Simulation summary

[DD-r2SCANH] Sn3PtS7Te (R3m): theoretical largest eigenvalue gap in the neighborhood of the Fermi level = 1.178 eV, theoretical HOMO-LUMO energy gap ΔEHL = 1.178 eV
[PBEsol] delafossite copper gallium oxide, Bi replacing Ga, 14.3% Bi: theoretical largest eigenvalue gap in the neighborhood of the Fermi level = 1.427 eV, theoretical HOMO-LUMO energy gap ΔEHL = 1.427 eV; vs expt.: undoped CuGaO2 (R-3m): band gap 2.55 eV (powder, optical absorption)
[r2SCAN50] chalcopyrite magnesium silicon phosphide, Na replacing Mg, 1 in 16 (remark: doubtful: the k-mesh, or the interpolation on it, may be too coarse): theoretical largest eigenvalue gap in the neighborhood of the Fermi level = 2.140 eV; vs expt.: undoped MgSiP2 (chalcopyrite, I-42d): band gap 2.34 eV (UV-vis-NIR transmittance)
[DD-r2SCANH] SrZrAs2O8 (C2/m), P replacing As, 1 in 6: theoretical largest eigenvalue gap in the neighborhood of the Fermi level = 7.325 eV, theoretical HOMO-LUMO energy gap ΔEHL = 7.325 eV
[DD-PBE0] CdSn2S3 (Imm2), neutral Cd interstitial, 30-atom cell: theoretical largest eigenvalue gap in the neighborhood of the Fermi level = 0.627 eV, theoretical HOMO-LUMO energy gap ΔEHL = 0.627 eV
[HSE06] MgCdHg6S8 (P-42m): theoretical largest eigenvalue gap in the neighborhood of the Fermi level = 1.046 eV, theoretical HOMO-LUMO energy gap ΔEHL = 1.046 eV
[evGW0@PBEsol] Ag4TiSe4 (I-42m): theoretical largest eigenvalue gap in the neighborhood of the Fermi level = 1.608 eV, theoretical HOMO-LUMO energy gap ΔEHL = 1.608 eV
[HSE06] KCuSe (P63/mmc), neutral Cu-on-Se antisite defect, 24-atom cell: theoretical largest eigenvalue gap in the neighborhood of the Fermi level = 0.594 eV, theoretical HOMO-LUMO energy gap ΔEHL = 0.000 eV